Task: estimate the DFT-PBEsol result for Al3P2As (#156) (-0.5% strain applied along the [0001] axis).
Answer: lattice constant a 3.922 Å, lattice constant c 9.547 Å, density 2.844 g/cm³, mean distance to the nearest neighbour 2.378 Å, shortest distance from P to its first shell of neighbours 2.363 Å and longest distance from P to its first shell of neighbours 2.387 Å

Q: What does DFT-PBEsol give for Pb2HfSnO6 (#99)?
A: The volume is 14 Å³/atom.

Task: estimate the vdW-DF2 result for VPtSe4 (#12).
Answer: magnetic moment 0.2 μB/atom

Task: estimate the DFT (LDA) result for SrCaZrTiO6 (#112) (+1% strain applied along the [001] axis).
Answer: mean transverse strain -0.291 %

Q: What does DFT (LDA) give for Ni4GeSi3 (#6) (-0.75% strain applied along the [001] axis)?
A: The density of states within about 0.2 eV of the Fermi level is 0.259 states/eV per atom, the energy relative to the unstrained cell is 0.355 meV/atom and the uniaxial stress, positive in tension is -1.244 GPa.

Task: estimate the DFT-r2SCAN result for InGa2P3 (#119).
Answer: hole mass (harmonic mean over directions) 0.219 m_e

Q: What does HSE06@PBE give for K2ClBr (R-3m) (+3% uniaxial strain along [11-20])?
A: The computed band gap is 5.6 eV.

Q: What does DFT-PBE give for Sc3AlN4 (R-3m)?
A: The volume is 11 Å³/atom.

Q: What does DFT-PBE give for MnFeNi2P2 (Pmn21) (-1% uniaxial strain along [100])?
A: The volume is 11 Å³/atom.

Q: What does CHGNet 0.3.0 (machine-learned potential) give for ZnMn2Te4 (#227) ((111) in-plane biaxial strain of +1.5%)?
A: The volume is 28 Å³/atom.

Q: What does DFT-PBE give for YAl2N3 (#164) (lattice parameters set to YSc2N3 values)?
A: The mean distance to the nearest neighbour is 2.290 Å and the mean distance from the Al site to its 6 nearest neighbours is 2.266 Å.

Task: estimate the PBE+D3(BJ) result for AuBr (P42/ncm) (+1.2% biaxial strain in the (001) plane).
Answer: volume 28 Å³/atom
When unstrained AuBr (P42/ncm) is measured, the volume is 28.02 Å³/atom (diffraction).

Task: estimate the MACE-MPA-0 (machine-learned potential) result for KAlSn2O6 (P4/mmm) (remark: without LO-TO splitting).
Answer: highest zone-center phonon 810 cm-1

Q: What does PET-OMat-S (machine-learned potential) give for CrCoB8 (#12)?
A: The shear modulus (Hill average) is 201.8 GPa, the Young's modulus (Hill average) is 482.5 GPa, the Poisson's ratio (Hill average) is 0.195, the longitudinal speed of sound in a polycrystal is 10.98 km/s, the transverse speed of sound in a polycrystal is 6.758 km/s and the elastic Debye temperature is 1138 K.

Q: What does DFT-PBE give for YSc2InN4 (#25) ((001) in-plane biaxial strain of +1.6%)?
A: The volume is 13 Å³/atom.

Q: What does MACE-MPA-0 (machine-learned potential) give for cubic ZrO2 (#225)?
A: The volume is 11 Å³/atom.
Experimentally, it has a volume of 11.34 Å³/atom (diffraction).

Q: What does vdW-DF give for LuIn2GaO6 (#146)?
A: The hole mass (harmonic mean over directions) is 2.277 m_e.

Q: What does DFT (LDA) give for Sr2TiHfO6 (#99)?
A: The lowest optical phonon at the zone centre (negative if imaginary) is -111.0 cm⁻¹.

Task: estimate the HSE06@PBE result for Zn2SeTe (#3) ((100) in-plane biaxial strain of +2.4%).
Answer: computed band gap 1.3 eV
In experiments on unstrained ZnSe0.5Te0.5 (alloy, F-43m), the band gap is 2.3 eV.

Q: What does DFT-PBEsol give for Ga2GeSiO7 (#8)?
A: The electron effective mass is 0.32 m_e.

Q: What does PBE+U give for Na3LiFe4O8 (#12)?
A: The lattice constant a is 10.58 Å, the lattice constant b is 6.077 Å, the lattice constant c is 6.370 Å and the β of the conventional cell is 123.6 °.

Q: What does SevenNet-l3i5 (machine-learned potential) give for SnHfS3 (#62) (-2% strain applied along the [010] axis)?
A: The energy relative to the unstrained cell is 2.470 meV/atom and the uniaxial stress, positive in tension is -1.585 GPa.

Task: estimate the DFT-r2SCAN result for WMoN2 (Pmm2) (-1.5% uniaxial strain along [100]).
Answer: longest distance from W to its first shell of neighbours 2.185 Å and mean transverse strain 0.356 %

Task: estimate the DFT-PBE result for MoCoSi (#189) (+0.75% strain applied along the [11-20] axis).
Answer: lattice constant a 6.038 Å, lattice constant c 3.611 Å, density 7.962 g/cm³, mean distance to the nearest neighbour 2.381 Å, shortest distance from Mo to its first shell of neighbours 2.510 Å and longest distance from Mo to its first shell of neighbours 3.163 Å